Compound & Space group & Method & Result & lab value \\
\hline
ScZrCN & P4/nmm & r²SCAN & net magnetization 0.00 Bohr magnetons per atom & - \\
NV⁻ in diamond (ε = (−1, −1, 0)%, [¹³C] = 3%) & - & PBE (216 sites) and PyCCE & isotropic ¹³C HFCC at C1 124 MHz; number of nuclear memories per center 1.04; spin dephasing time T$_{2}$* 0.500 µs & - \\
AlGeAsO$_{6}$ & P312, #149 & r²SCAN & volume per atom 9.1 Å³ per atom & - \\
U$_{2}$OsAl$_{3}$ & P6$_{3}$/mmc, #194 & r²SCAN & computed electronic band gap 0.00 eV & - \\
BaMgPF & P4/nmm & r²SCAN & E$_{f}$ -2.31 eV per atom & - \\
CdI2-type ZrTe$_{2}$ & - & optB86b-vdW & E$_{f}$ -0.90 eV per atom & formation enthalpy = -294.1 kJ/mol (powder, 298.15 K, fluorine combustion calorimetry) \\
LiTh2Te3 & R-3m & r²SCAN+rVV10 & volume per atom 30.2 Å³ per atom & - \\
GaSb (dopant: Be, doping density: 10^20.5/cm³, growth: 700 °C at anion share 0.85) & - & r²SCAN & log10 of the p-type carrier density in 1/cm³ 20.50; log10 of the solubility limit in cm⁻³ 20.61 & - \\
NaBaPt(10$\bar{1}$0) & P6$_{3}$/mmc, #194 & PBE & vacuum work function 2.46 eV & - \\
Zr3In & Pm-3m & PBE & net magnetization 0.00 Bohr magnetons per atom & - \\
3-fold V$_{O}$ beside the dopant in Sn-doped HfO$_{2}$ (5 nm) on SiO$_{2}$ (3 nm) & - & r²SCAN (Freysoldt) & binding energy E$_{b}$ 0.379 eV; memory window width 1.86 V; log₁₀(t$_{ret}$/s) 2.65; common logarithm of the time to erase in seconds -0.268 & - \\
CsCu$_{4}$Sb$_{2}$(0001) & P6$_{3}$/mmc, #194 & r²SCAN+rVV10 & surface energy γ 0.44 J/m^2 & - \\